First-principles data

According to MACE-MPA-0 (machine-learned potential), CdH12TeO9 [R3, rhombohedral] (using the MgH12TeO9 cell parameters) has a compression modulus of 43 GPa.

According to r²SCAN, TiOF2 [C2/c] has a mean atomic volume of 13 Å3/atom.

At the r²SCAN level, IrMo4Al5 [P4/mmm] shows a mean atomic volume of 15 Å3/atom.

At the PET-OMat-S (machine-learned potential) level, NiRhCo4 [P-6m2, hexagonal] (remark: without LO-TO splitting) shows an ω_max(Γ) of 288 cm-1.

At the GFN1-xTB (tight binding) level, ordered Sn0.3Si0.7 [Cm, monoclinic] shows a mean atomic volume of 25 Å3/atom.

According to optB88-vdW, WGe2 [I4/mmm] has a mean atomic volume of 16 Å3/atom.

In the lab, MoSe2 (P63/mmc) shows an electron mass of 0.8 m_e (monolayer). At the rev-vdW-DF2 level, 3R-MoSe2 [R3m, rhombohedral] (+2% axial strain along [0001] at fixed cross-section) shows an electron effective mass of 0.61 m0.

Measurements on CoC4N2H4Cl2 (Cmmm) find a = 7.104, b = 12.001, c = 3.538 Å (180 K, diffraction, on the paper's own axes). According to rVV10, CoC4N2H4Cl2 [Cmmm, orthorhombic] has a unit cell dimension a of 6.687 angstrom, a lattice parameter b of 12.06 angstrom, a c lattice constant of 3.561 angstrom, a mass per unit volume of 2.429 g/cm3 and a mean NN distance of 1.398 angstrom.

At the rev-vdW-DF2 level, NaHSe [Ama2, orthorhombic] shows a compression modulus of 10 GPa.

At the AM05 level, Al4AgCo3 [P4/mmm, tetragonal] shows a density of states N(E) averaged over approximately E_F ± 0.2 eV of 0.501 states/eV per atom.

At the PBEsol+DMFT level, VMoW2Te8 [P3m1, trigonal] (-1.5% isotropic strain within the (0001) plane) shows a calculated bandgap energy of 0.0 eV.

According to PBEsol+DMFT, VTaTi2Ge2 [Immm, orthorhombic] has a calculated bandgap energy of 0.0 eV.

According to LDA, HgIr7 [Fm-3m, cubic] (using the Ir7In cell parameters) has a calculated bandgap energy of 0.0 eV.

At the PET-OMat-S (machine-learned potential) level, La8Sb2Te4SeS [C2/m] shows a formation energy of -1.6 eV per atom.

According to SCAN, InHgGaF6 [P312] (remark: doubtful: it includes the strain energy of another functional's geometry) has a formation energy of -2.2 eV per atom.

According to rVV10, GeBr4 [I-42m, tetragonal] (under 6 GPa) (remark: doubtful) has an orientationally averaged effective hole mass (harmonic average) of 0.549 m0.

Experimentally, unstrained HgS (F-43m) has a volume of 25.05 Å³/atom (diffraction). At the GGA-PBEsol level, β-HgS (+2.4% axial strain in the [110] direction) shows a mean atomic volume of 26 Å3/atom.

According to HSE, PtPd4Mn [C2/m, monoclinic] (+3% isotropic strain within the (001) plane) has a density of states N(E) averaged over approximately E_F ± 0.4 eV of 0.571 states/eV per atom, a spin polarization near E_F of -34.39 % and a largest single-site spin moment (m_max) of 4.502 μB.

According to r2SCAN+rVV10, PbSn5Se8 [C2/m, monoclinic] has a density of states N(E) averaged over approximately E_F ± 0.4 eV of 0.444 states/eV per atom.

According to TASK, infinite-layer NiGdO2 (under 8 GPa) has a net magnetic moment μ of 2.0 μ_B/atom.

At the r²SCAN level, La2PdPtGa2N2 [P21/m] shows a density of states N(E) averaged over approximately E_F ± 0.4 eV of 0.322 states/eV per atom.

According to r²SCAN, In6Rh4Sc3Zr3 [Amm2, orthorhombic] (under 4 GPa) has a calculated bandgap energy of 0.0 eV.

According to r²SCAN, ordered Sn0.5625Si0.4375 [P3m1, trigonal] has a mass per unit volume of 4.678 g/cm3, a mean NN distance of 2.581 angstrom, a unit cell dimension a of 4.275 angstrom, a c lattice constant of 28.38 angstrom and a mean distance d_avg of the 4 nearest atoms from the Sn site of 2.694 angstrom.

According to PBEsol+SOC, NiMoH6 [R-3m] has a density of states N(E) averaged over approximately E_F ± 0.2 eV of 0.342 states/eV per atom.